DFT results

Q: What does DFT-PBEsol give for chalcopyrite InLiSe2?
A: The volume is 25.8 Å³/atom.

Q: What does MACE-MPA-0 (machine-learned potential) give for WRh3 in Pm-3m?
A: The volume is 14.5 Å³/atom.
Experiment gives WRh3 (P63/mmc) a volume of 14.00 Å³/atom (diffraction).

Task: estimate the MACE-MPA-0 (machine-learned potential) result for Sc4Ta3NbO16 in C2.
Answer: volume 12.0 Å³/atom

Task: estimate the DFT-PBEsol result for β-Ge3N4 in P63/m (+3% biaxial strain in the (11-20) plane).
Answer: calculated bandgap 1.68 eV

Task: estimate the PET-OMat-S (machine-learned potential) result for Zn3InAlS6 in R3.
Answer: volume 22.2 Å³/atom

Task: estimate the DFT-r2SCAN result for AgAlNiTa in F-43m.
Answer: DOS within ~0.2 eV of E_F 0.547 states/eV per atom and ⟨v_F⟩ 3.254 10⁵ m/s

Q: What does DFT (LDA) give for AlInSe6Zn3 in R3 (+3% biaxial strain in (0001), no Poisson relaxation)?
A: The average electron effective mass is 0.11 m_e.

Q: What does SevenNet-l3i5 (machine-learned potential) give for AsNa2SbZn2 in P-4m2?
A: The min. optical phonon freq. at Γ (imag. as negative) is 42.82 1/cm.

Q: What does r2SCAN+D3(BJ) give for SrSb4O6Br2 in I4/mmm?
A: The calculated bandgap is 0.36 eV.

Q: What does DFT-HSE06 give for Sr2NiTeO6 in Immm (spins parallel)?
A: The maximum spin magnetic moment on a single atom is 1.738 μB.

Q: What does r2SCAN+SOC give for BSiTi3 in Cmcm?
A: The DOS within ~0.2 eV of E_F is 0.642 states/eV per atom.

Q: What does HSE06+D3 give for GaS in R-3m (under uniaxial strain of -1.2% in the [11-20] direction)?
A: The calculated minimum direct band gap is 2.793 eV, the directionally averaged hole effective mass (harmonic mean) is 0.504 m_e, the E_strain is 1.536 meV/atom and the uniaxial stress (tension positive) is -1.136 GPa.
Experiment gives GaS (3-layer polytype, R-3m) a band gap of 2.55 eV (film, room-temperature photoluminescence).

Task: estimate the PET-OMat-S (machine-learned potential) result for Mg2S3SeZn2 in R-3m.
Answer: volume 18.0 Å³/atom

Q: What does DFT-HSE06 give for AlGaIn2N4 in Imm2 (+2% biaxial strain parallel to (001))?
A: The longest Al–neighbour distance in the first coordination sphere is 1.954 angstrom and the strain along the (001) plane normal is -2.531 %.

Q: What does MACE-MPA-0 (machine-learned potential) give for HfMo2N2Ti in Pm?
A: The E_form is -0.85 eV/atom.

Task: estimate the DFT-HSE06 result for AsCrSe4 in C2/m (120-degree spiral spin configuration).
Answer: magnetic moment per atom 0.00 Bohr magnetons per atom